Simulation summary

| Compound | Space group | experimental value | Method | B0 [GPa] |
|---|---|---|---|---|
| monoclinic ZrTa3C4 (zirconium tantalum carbide) | P21/m, #11 | - | MACE-MPA-0 (machine-learned potential) | 355 |
| cubic Zn3CdO4 (zinc cadmium oxide) | Pm-3m, #221 | - | PBEsol | 173 |
| hexagonal Y3Ag3PbSi2 (yttrium silver lead silicide) | P-6, #174 | - | PET-MAD-S 1.6 (machine-learned potential) | 84 |
| orthorhombic CuInSnO4 (copper indium tin oxide) | Imma, #74 | - | MACE-MPA-0 (machine-learned potential) | 110 |
| rhombohedral Li2NbBiO6 (lithium niobium bismuth oxide) | R-3, #148 | - | PBEsol | 128 |
| monoclinic In6Te2SeS3 | Cm, #8 | - | PET-MAD-S 1.6+D3(BJ) (machine-learned potential) | 29 |
| Hg5SSe4 | R3m | - | PBEsol | 53 |
| orthorhombic MoSi2C3 | Imm2, #44 | - | PET-OMat-S (machine-learned potential) | 198 |
| Cd8ZnHg3S2Se10 | P1 | - | PET-OMat-S+D3(BJ) (machine-learned potential) | 51 |
| Ta3Nb | Fm-3m | - | optB88-vdW | 190 |
| Cd4Te3Se | P-43m | - | PBEsol | 44 |
| B2 cobalt monoaluminide | - | bulk modulus 162 GPa | EAM (force field) | 131 |
| ThAl3 | P63/mmc | - | MACE-MPA-0 (machine-learned potential) | 98 |
| cubic Cu3Ir intermetallic | Pm-3m, #221 | - | PBEsol | 217 |
| trigonal HfZr2CN2 | P-3m1, #164 | - | PET-OMat-S (machine-learned potential) | 229 |
| Al2PAs | R3m | - | PBE | 75 |
| tetragonal Ga2AlBi3 intermetallic | I-4m2, #119 | - | PBEsol | 43 |
| orthorhombic GaAlAsP | I212121, #24 | - | r2SCAN+D3(BJ)-ATM | 84 |
| trigonal TaW2MoN4 (tantalum tungsten molybdenum nitride) | P3m1, #156 | - | PBE | 354 |
| FePtSi4 | R-3m | - | PET-OMat-S (machine-learned potential) | 153 |
| trigonal magnesium tin nitride | P3m1, #156 | - | PET-OMAD-S (machine-learned potential) | 122 |
| monoclinic Ti3Zr2N5 (titanium zirconium nitride) | C2/m, #12 | - | PET-OMat-S (machine-learned potential) | 249 |
| cubic Li3TlTe3 (lithium thallium telluride) | Pm-3m, #221 | - | MACE-MPA-0 (machine-learned potential) | 29 |
| ZnO | F-43m | ZnO (wurtzite, P63mc): bulk modulus 142.4 GPa | PBEsol | 145 |